Computed values

1. Mn2PtPd3Ni6 (space group No. 25): DFT-PBE D_calc 10.44 g cm⁻³, avg. NN distance rNN 2.580 Å, unit-cell parameter a 3.688 Å, length of lattice vector b 3.733 Å, length of lattice vector c 11.28 Å, average nearest-neighbor distance at the 12-coordinate Mn site 2.625 Å
2. BiFeO3 (space group No. 99), (001) plane strained biaxially by -0.8%: mBJ maximum site-projected spin moment 3.982 μ_B; vs expt.: BiFeO3 (R3c): ordered moment = 3.9 μB (for Fe, give or take 0.2, including the spin that spreads onto neighbouring oxygen, at 5 K, by inelastic neutron scattering, on a single crystal)
3. HfGeZrTiO8 (space group No. 82), (001) plane strained biaxially by +2.4%: DFT-r2SCAN V/N 10.8 Å^3/atom
4. In2Ga3PAs4 (space group No. 160), at p = 6 GPa: DFT-PBEsol hole effective mass mh* harmonically averaged over directions 0.104 m0